Formula & Space group & Case & Functional & Result & measured \\
\hline
O5 Ti1 W1 & I4mm & - & r2SCAN & volume 17.4 Å³ per atom & - \\
Ag5 Al1 Y2 & R$\bar{3}$m & - & PBE & density 7.576 g/cm³; mean distance to the nearest neighbour 2.926 Å; lattice constant a 4.880 Å; lattice constant c 23.73 Å; mean distance from the Y site to its 14 nearest neighbours 3.179 Å & - \\
sudburyite (PdSb) & P6$_3$/mmc & at 4 GPa & PET-OMAD-S (machine-learned potential) & volume 19.5 Å³ per atom & PdSb (P63/mmc) at ambient pressure: volume = 20.10 Å³/atom (diffraction) \\
EuSiSb2 & P3m1 & - & PBEsol & mean Fermi velocity 2.709 10⁵ m/s; largest spin moment on one atom 6.728 μB & - \\
Al1 O8 Sn2 V1 & I$\bar{4}$ & - & PET-MAD-S 1.6 (machine-learned potential) & elastic constant C11 385.0 GPa; elastic constant C12 180.6 GPa; elastic constant C13 124.6 GPa; elastic constant C33 233.6 GPa; elastic constant C44 19.06 GPa & - \\
pyrochlore La2Ti2O7 & Fd-3m & +2% biaxial strain in the (001) plane & PBEsol & density 5.665 g/cm³; mean distance to the nearest neighbour 2.066 Å; shortest distance from Ti to its first shell of neighbours 1.986 Å; longest distance from Ti to its first shell of neighbours 2.015 Å; strain normal to the (001) plane -1.727 % & unstrained La2Ti2O7 (monoclinic layered perovskite, P21): density = 5.78 g/cm³ (theoretical density from unit cell) \\
Ta2Si4C3Ge3 & P3m1 & - & optB88-vdW & density of states within about 0.4 eV of the Fermi level 0.334 states/eV per atom & - \\
ordered PbMgS$_{1.75}$Se$_{0.25}$ & Cm & +1% biaxial strain in the (100) plane, other dimensions held & WC & electron effective mass 0.57 electron masses & - \\